| Formula | Space group | Case | Theory | Result | experiment |
|---|---|---|---|---|---|
| orthorhombic WO3 | Cmcm | - | revPBE | calculated band gap 1.40 eV | WO3 (phase not stated): band gap 2.7 eV (indirect, approximate) |
| rhombohedral LiAgTaNbO6 | R3 | - | PBEsol | electron effective mass 1.39 m_e | - |
| monoclinic SiO2 | C2 | under biaxial strain of -0.75% in the (001) plane | non-SCC DFTB (tight binding) | volume 16.1 Å³/atom | unstrained SiO2 (P3221): volume 12.58 Å³/atom (298 K, diffraction) |
| monoclinic PbMnO4 | P21/c | - | r²SCAN | largest spin moment on one atom 1.010 μB | - |
| AlAg | R-3m | - | PBE | density 6.596 g/cm³; mean distance to the nearest neighbour 2.810 Å; lattice constant a 2.966 Å; lattice constant c 13.37 Å; mean distance from the Ag site to its 12 nearest neighbours 2.888 Å | - |
| monoclinic ordered GeS0.25Se0.75 | Pm | - | GW (G₀W₀@PBE) | calculated smallest direct gap 1.312 eV | - |
| monoclinic In2Ga3AlP6 | Cm | - | PBE | hole mass (harmonic mean over directions) 0.202 m_e | - |
| monoclinic TaNbTe5 | Pm | at a pressure of 2 GPa | PBE | volume 34.6 Å³/atom | - |
| hexagonal K5AgS3 | P-62m | - | PET-OMat-S (machine-learned potential) | elastic constant C11 32.34 GPa; elastic constant C12 25.80 GPa; elastic constant C13 0.80 GPa; elastic constant C33 24.68 GPa; elastic constant C44 -0.50 GPa | - |
| NbP | I41md | at 2.5 GPa | MACE-MPA-0 (machine-learned potential) | volume 15.4 Å³/atom | - |
| trigonal Ta6CN2 | P312 | under biaxial strain of -0.8% in the (10-10) plane | r²SCAN | lattice constant c 4.883 Å; density 15.58 g/cm³; mean distance to the nearest neighbour 2.149 Å; shortest distance from C to its first shell of neighbours 2.153 Å; longest distance from C to its first shell of neighbours 2.169 Å; strain normal to the (10-10) plane 0.592 % | - |
| wurtzite ZnO | P63mc | +2.4% uniaxial strain along [0001] | GW (G₀W₀@PBEsol) | calculated band gap 1.78 eV | unstrained ZnO (P63mc): band gap 3.35 eV (300 K) |
| orthorhombic ordered W0.5Mo0.5 | Amm2 | - | PBEsol | density of states within about 0.2 eV of the Fermi level 0.541 states/eV per atom | - |
| 1T-VTe2 | - | in the PtTe2 lattice | PBEsol | magnetic moment 0.54 μB/atom | - |
| cubic AgCl | F-43m | - | SevenNet-0 (machine-learned potential) | volume 27.8 Å³/atom | AgCl (Fm-3m): volume 21.33 Å³/atom (diffraction) |
| orthorhombic La3NbO7 | Cmcm | under biaxial strain of +2% in the (001) plane | PET-OMat-S+D3(BJ) (machine-learned potential) | volume 15.3 Å³/atom | unstrained La3NbO7 (Cmcm): volume 15.01 Å³/atom (diffraction) |